DFT results

Crystal	Space group	lab value	Functional	Result
Nb6CuTe	Pm-3	-	r²SCAN	density 8.87 g/cc; energy relative to competing phases 86 meV/atom; cohesive energy Ec 5.64 eV per atom; DOS at the Fermi level 1.19 per eV per atom
honeycomb Li2IrO3	-	bulk modulus = 106 GPa (single crystal, synchrotron single-crystal XRD to 3.8 GPa)	r²SCAN	bulk modulus K 134 GPa
LaNbO4	Cmc21	-	r²SCAN	r2SCAN electronic dielectric constant 5.01
CoPd2Sn3Te3	Pca21	-	r²SCAN	volume 23 A^3/atom
K3Na3LiAl3Ge2O12	#1	-	derived from HSE06, and from the study of self-trapping (r2SCAN, with the carrier's self-interaction removed), with any spin-orbit correction	theoretical band gap (including any spin-orbit correction) minus the self-trapped hole level depth 1.70 eV
Hf2Ti4HgC4Cl3	#164	-	PBEsol	modulus of rigidity (G) 39 GPa; Young's modulus E 98 GPa
SbO(SO4)F	P21/c	-	r2SCAN+rVV10	electron density-of-states effective mass 0.65 m₀; hole DOS mass 5.11 m₀; minimum energy separation to the next conduction band for states near the CBM 0.63 eV; smallest principal value of the conduction-band effective mass tensor 0.43 m₀; heaviest principal electron mass 0.89 m₀; abs(Ec↑ − Ec↓) 0.00 eV
BeGeAs2	#29	-	HSE06	net magnetic moment μ 0.0 μB per atom